DFT results

MACE-MPA-0 (machine-learned potential) run on Au₂LuO₄ in I4₁/a, tetragonal finished: atomic volume = 12.6 Å^3/atom
rVV10 run on C₈H₅ClN₄ in P1̄, triclinic (remark: doubtful: the cell isn't fully relaxed) finished: atomic volume = 11.0 Å^3/atom [experiment: volume 11.48 Å³/atom (187 K, diffraction)]
r2SCAN+rVV10 run on C14H12CoN2O10 in P-1, at 8 GPa finished: atomic volume = 7.2 Å^3/atom [experiment: C14H12CoN2O10 (P-1) at ambient pressure: volume 9.77 Å³/atom (293 K, diffraction)]
DFT (PBEsol) run on Al₃AgCo₃ in I4mm, tetragonal finished: atomic volume = 13.1 Å^3/atom
rVV10 run on P₃Se₄ in R3̄m, rhombohedral finished: atomic volume = 21.7 Å^3/atom
DFT (PBEsol) run on GaPd₅ in Pmmn, orthorhombic finished: atomic volume = 14.4 Å^3/atom
rVV10 run on C2H2N4O12 in P21/c, +1.2% biaxial strain in the (010) plane finished: atomic volume = 11.4 Å^3/atom [experiment: unstrained C2H2N4O12 (P21/c): volume 11.43 Å³/atom (173 K, diffraction)]
BEEF-vdW run on Ga₂Ni₂Y in Fddd, orthorhombic finished: atomic volume = 17.2 Å^3/atom